formula & space group & case & observed & theory & remark & work function φ [eV] \\
\hline
β-tin-type indium antimonide (100) surface & - & 11.6 Å film & InSb (zinc blende, F-43m): work function 4.77 eV & PBEsol+D3(BJ) & - & 4.40 \\
TiGeSi (010) surface & C2/c & 8.3 Å film & - & LDA & - & 4.70 \\
MoS2 & - & Sb substituting for S in a sheet, 7.14% Sb & - & HSE03 & doubtful & 5.58 \\
D022 tantalum trialuminide (100) surface & - & 3.8 Å film & TaAl3 (phase not stated): work function 3 eV (1500 K, approximate) & LDA & - & 4.46 \\
C11b molybdenum disilicide (001) surface & - & 7.8 Å film & MoSi2 (I4/mmm): work function 4.73 eV & PBEsol & - & 4.50 \\
HfSnS₂Se₂ & P2/m & two-dimensional structure, 1 layer & - & HSEsol & doubtful: the run may have ended in a false, metastable or unconverged electronic or spin state & 6.36 \\
Ru & Fm-3m & (111) surface, 6.5 Å film & Ru (hcp, P63/mmc): work function 4.71 eV (298 K) & optB88-vdW & - & 5.35 \\
WMo3N4 & P-6m2 & (11-20) surface, 5.7 Å film & - & PBE & - & 4.24 \\
tellurium (Te) & - & (101̄1)-oriented slab, about 10 Å thick & - & LDA & - & 4.64 \\
VCoSi & F-43m & (110) surface, 11.5 Å film & - & PBE & - & 4.42 \\
HfTa2Ge6 & C222 & (001) surface, 13.7 Å film & - & r2SCAN & - & 4.27 \\
K₂CuAs (010) surface & Cmcm & 15.2 Å film & - & PBE & - & 2.62 \\
B2 ZrRu & Pm-3m & (110) surface, 9.1 Å film & - & r2SCAN & - & 4.29 \\
PtNiTe₂ (112̄0) surface & R3m & 7.8 Å film & - & PBEsol & - & 4.77 \\
HfSeTe & - & two-dimensional structure & - & PBE & - & 4.72 \\
SrZn2Ag & P4/mmm & (110) surface, 4.9 Å film & - & PBEsol & - & 3.11 \\
AlB2-type ScB2 & P6/mmm & (11-20) surface, 9.4 Å film & work function 5 eV (single crystal, (11-20) face, synchrotron X-ray photoemission) & AM05 & - & 3.45 \\
In₂Ga₂Se₃Te & - & As on the Se site (site 3 of 3) in a sheet, 8.33% As & - & PBEsol & doubtful & 5.35 \\
HfZrN₂ (112̄0) surface & P6̄m2 & 9.4 Å film & - & PBEsol & - & 3.85 \\
VWCo₂Si₂ (010) surface & Pmc2₁ & 13.6 Å film & - & PBEsol & - & 4.47 \\
WMoN₂ (112̄0) surface & P3m1 & 8.7 Å film & - & PBEsol & - & 4.24 \\
L10 PdPt (101) surface & P4/mmm & 11.2 Å film & - & LDA & - & 5.79 \\
rhodium ditelluride (RhTe₂) & Pnnm & (100) surface, 8.1 Å film & - & PBE & - & 4.55 \\
Ti₂SiGe & - & (010)-oriented slab, about 7 Å thick (on the ordered crystal's own axes), with Pt for the outermost Ge & - & rev-vdW-DF2 & - & 4.26 \\
Li2Si & R-3m & (11-20) surface, 6.5 Å film & - & PBEsol & - & 3.57 \\
PtTe & R3̄m & two-dimensional structure, 2 layers & - & r2SCAN & - & 4.76 \\
bcc Fe & Im-3m & (111) surface, 4.0 Å film & work function 4.81 eV (bcc, single crystal, (111) face, photoemission) & LDA & - & 4.32 \\
Zr₂Ga (101) surface & I4/mcm & 8.4 Å film & - & r2SCAN & - & 3.58 \\
gallium antimonide (GaSb) & I4̄m2 & (100) surface, 10.9 Å film & GaSb (F-43m): work function 4 eV (single crystal, (100) face, p-type) & LDA & - & 4.61 \\
D022-TiGa₃ (100) surface & - & 7.5 Å film & - & r2SCAN & - & 4.48 \\
6R-TaS2 & R3m & sheet, 1 layer & TaS2 (P63/mmc): work function 5.6 eV & PBE+D3(BJ) & - & 5.05 \\
ZrRe2 & P63/mmc & (10-10) surface, 13.7 Å film & - & r2SCAN & - & 3.88 \\